DFT results

Crystal, Symmetry, System, measured, Method, Volume [Å³ per atom]
CuAu3Ag8, C2/m, -, -, r2SCAN+D3(BJ)+SOC, 16.4
ZrCu2In, Fm-3m, at 8 GPa, ZrCu2In (Fm-3m) at ambient pressure: volume 16.15 Å³/atom (diffraction), DFT-LDA, 14.7